According to optB88-vdW, cubic Ba (space group Im-3m) has a volume per atom of 62 Å³ per atom. Experiment gives it a volume of 63.44 Å³/atom (300 K, diffraction).

According to DFT (PBEsol), trigonal InScAs4N6 (space group P3m1) has a volume per atom of 14 Å³ per atom.

At the PET-OMat-S (machine-learned potential) level, monoclinic Li2FeO3 (space group C2/m) shows a volume per atom of 9 Å³ per atom.

According to MACE-MPA-0 (machine-learned potential), CdHgTe2 (space group Cm) (Cm order with 39% unlike pairs) has a volume per atom of 37 Å³ per atom.

According to PBE+D3(BJ), orthorhombic CdHgPCl (space group Pmm2) (under biaxial strain of +1.2% in the (010) plane) has a volume per atom of 29 Å³ per atom.

According to DFT-LDA, RbKH4N2 (space group Pm) has a volume per atom of 13 Å³ per atom.

At the rigid-ion Morse (force field) level, orthorhombic Zn2SnO4 (space group Pbam) (under biaxial strain of -0.5% in the (001) plane) shows a volume per atom of 11 Å³ per atom.

At the PBE+D3(BJ) level, cubic AgTe (space group F-43m) shows a volume per atom of 31 Å³ per atom. In the lab, AgTe (Pnma) shows a volume of 25.74 Å³/atom (diffraction).

According to r2SCAN meta-GGA, trigonal ordered Sc0.5Al0.5N (space group P3m1) (external pressure of 10 GPa) has a volume per atom of 11 Å³ per atom.

At the PET-MAD-S 1.6 (machine-learned potential) level, monoclinic AuCu3Sn4 (space group C2) (under biaxial strain of +1% in the (001) plane) shows a volume per atom of 20 Å³ per atom.

At the MS2 level, GaAl2AsSb2 (space group P3m1) shows a volume per atom of 27 Å³ per atom.

According to r2SCAN meta-GGA, matlockite (PbFCl) (external pressure of 1 GPa) has a volume per atom of 20 Å³ per atom. Experiment gives PbFCl (P4/nmm) at ambient pressure a volume of 20.32 Å³/atom (diffraction).